First-principles data

Within vdW-DF-cx, RuSi2Ti2 (space group No. 12) is found to have a density of states within about 0.4 eV of the Fermi level of 0.727 states/eV per atom.
AsCsGe (space group No. 156) was studied in PBEsol on HSE06 bands + spin-orbit coupling, where its hole mobility at 300 K (mean over directions) equals 332.8 cm²/(V s), its hole mobility at 300 K (in the basal plane) equals 313.5 cm²/(V s) and its hole mobility at 300 K (along c) equals 371.5 cm²/(V s).
Within SCAN+rVV10, N2VW (space group No. 25) is found to have a volume of 9.3 Å³/atom.
BaCa5HfO8 (space group No. 71) was studied in HSE06+BSE, where its refractive index at 589 nm with excitons equals 1.967.
Ag2Ga2La (space group No. 139) was studied in GGA-PBEsol, where its lowest optical phonon at the zone centre (negative if imaginary) equals 49.82 cm⁻¹, its resistivity from phonons at 300 K (in the basal plane) equals 23.96 μΩ cm, its resistivity from phonons at 300 K (along c) equals 15.08 μΩ cm, its electron-phonon coupling constant λ equals 0.488 and its electrons' mean free path at 300 K equals 6.811 nm.
GePdNi2Si2 (space group P4mm) was studied in HSE, where its density of states within about 0.2 eV of the Fermi level equals 0.351 states/eV per atom.
ordered TaW0.5Mo0.5As2 (space group No. 38) (same cell size and shape as Ta2WMoP4) was studied in r²SCAN, where its mean distance to the nearest neighbour equals 2.484 Å and its mean distance from the As site to its 6 nearest neighbours equals 2.493 Å.
Within GGA-PBEsol, MoSi6Zr2 (space group No. 21) is found to have a formation energy of -0.61 eV/atom.
Al (space group Cmcm) was studied in DFT-LDA, where its density of states within about 0.2 eV of the Fermi level equals 0.387 states/eV per atom and its mean Fermi velocity equals 12.84 10⁵ m/s.
ordered PbSnSe0.5STe0.5 (space group No. 8) was studied in r²SCAN+rVV10, where its energy of mixing from Pb2Sn2S3Te and Pb2Sn2Se3Te in the Cm structure equals -0.971 meV/atom.
AlCuHf (space group No. 187) was studied in HSE (remark: without LO-TO splitting), where its highest zone-center phonon equals 344 cm-1.
ordered In0.2Ga0.8P (space group No. 119) was studied in SevenNet-l3i5 (machine-learned potential) (remark: without LO-TO splitting), where its highest zone-center phonon equals 334 cm-1.
Within HISS, Mg2PdNi (space group P4/mmm) (remark: doubtful) is found to have a mean Fermi velocity of 7.982 10⁵ m/s.
InMgScSi (space group No. 47) was studied in AM05, where its density of states within about 0.2 eV of the Fermi level equals 0.481 states/eV per atom and its mean Fermi velocity equals 5.824 10⁵ m/s.
ordered Mg0.5Cd0.5S (space group No. 160) ((0001)-plane biaxial strain: -0.75%) was studied in r²SCAN, where its volume equals 23.8 Å³/atom.
CuAgHgSiTe4 (space group I-4) was studied in GGA-PBEsol, where its volume equals 28.9 Å³/atom.
BeTe4Zn3 (space group No. 6) was studied in HSE, where its calculated band gap equals 2.60 eV.
Within GGA-PBEsol, AgSc (space group No. 63) is found to have a density of 6.433 g/cm³, a mean distance to the nearest neighbour of 2.865 Å, a lattice constant a of 3.232 Å, a lattice constant b of 10.55 Å, a lattice constant c of 4.630 Å and a mean distance from the Sc site to its 7 nearest neighbours of 2.901 Å.
Al2CO (space group I-42d) was studied in GGA-PBEsol, where its elastic constant C13 equals 121.4 GPa, its elastic constant C33 equals 263.8 GPa, its elastic constant C44 equals 121.1 GPa and its Poisson's ratio (Hill average) equals 0.290.
La2NiCu (space group Amm2) was studied in GGA-PBEsol, where its density of states within about 0.2 eV of the Fermi level equals 1.002 states/eV per atom, its mean Fermi velocity equals 2.962 10⁵ m/s, its shear modulus (Hill average) equals 12.86 GPa, its Young's modulus (Hill average) equals 35.57 GPa, its Drude plasma energy (mean over directions) equals 3.573 eV and its resistivity times mean free path, ρλ (mean over directions) equals 13.96 10⁻¹⁶ Ω m².
Within GGA-PBEsol, HgPb3S3Te (space group No. 25) (remark: without LO-TO splitting) is found to have a highest zone-center phonon of 193 cm-1.
Ge2Pd (space group No. 58) was studied in HSE, where its density of states within about 0.2 eV of the Fermi level equals 0.293 states/eV per atom.
Within r²SCAN+D3(BJ)-ATM, thortveitite (scandium disilicate) is found to have a lowest optical phonon at the zone centre (negative if imaginary) of 138.9 cm⁻¹, a mean electronic relative permittivity of 3.335 and a long-wavelength refractive index (mean over directions) of 1.826. As measured, it has a refractive index of 1.809 (thortveitite, single crystal, at 589 nm, greatest principal value).
NiAs-type CuSn ((10-10)-plane biaxial strain: +1.2%) was studied in HSE, where its lowest optical phonon at the zone centre (negative if imaginary) equals 97.13 cm⁻¹.
Within HSE06+D3, HP1-silicon disulfide is found to have a calculated band gap of 4.32 eV.
Within WC, magnesium telluride (space group No. 216) ((111)-plane biaxial strain: -3%) is found to have an energy relative to the unstrained cell of 11.85 meV/atom and a mean in-plane stress, positive in tension of -1.925 GPa.
Within HSE, rutile germanium dioxide (applied [001]–[110] shear of +3%) is found to have a calculated band gap of 3.81 eV. In experiments on unstrained GeO2 (rutile, P42/mnm), the band gap is 4.68 eV (10 K, optical absorption).
Ca3Ir6Lu2Y (space group No. 65) was studied in r²SCAN, where its formation energy equals -0.59 eV/atom.
In2Te (space group C2/m) (-4.5% biaxial strain in the (001) plane) was studied in r²SCAN, where its lowest optical phonon at the zone centre (negative if imaginary) equals 25.24 cm⁻¹.
O7Sn2Sr3 (space group No. 65) was studied in GGA-PBEsol (remark: without LO-TO splitting), where its highest zone-center phonon equals 775 cm-1.
I5Rb2STa (space group No. 107) was studied in HSE, where its calculated band gap equals 1.82 eV.
Within r²SCAN, GeOsZr (space group No. 189) is found to have a density of states within about 0.2 eV of the Fermi level of 0.427 states/eV per atom.